GFN1-xTB (tight binding) predicts that wurtzite gallium(III) phosphide has a shear modulus (Hill average) of 39.14 GPa, a Young's modulus (Hill average) of 98.77 GPa, an elastic constant C11 of 125.9 GPa, an elastic constant C12 of 46.27 GPa, an elastic constant C13 of 32.76 GPa and an elastic constant C33 of 146.6 GPa. Experiment gives GaP (F-43m) a shear modulus of 55.3 GPa (isotropic average of measured elastic constants) and a Young's modulus of 140 GPa.
DFT-r2SCAN gives Cu3Ag3Al2 [P21/m] (2 + 2 superlattice) a volume of 14.5 Å³ per atom.
DFT-PBEsol predicts that La2AgAuIn6 [P4mm] (1 + 1 superlattice) has a volume of 24.8 Å³ per atom.
DFT-r2SCAN gives LaPtGe2 [Cmcm] a density of states within about 0.4 eV of the Fermi level of 0.353 states/eV per atom.
mTASK gives a sheet of Sc2Se3 (two layers, parallel, Se over Se) an ionization energy of 6.86 eV.
DFT-HSE06 gives ZrNbC [P3m1] (1 + 1 superlattice) (remark: doubtful: it includes the strain energy of another functional's geometry) a formation energy of -0.64 eV per atom.
AFQMC gives cadmium cyanamide [R-3m] a cohesive energy of 4.521 eV/atom.
PET-OMAD-S (machine-learned potential) predicts that Cu2C2N2SeS [Pm] (3 + 3 superlattice) has a volume of 17.8 Å³ per atom.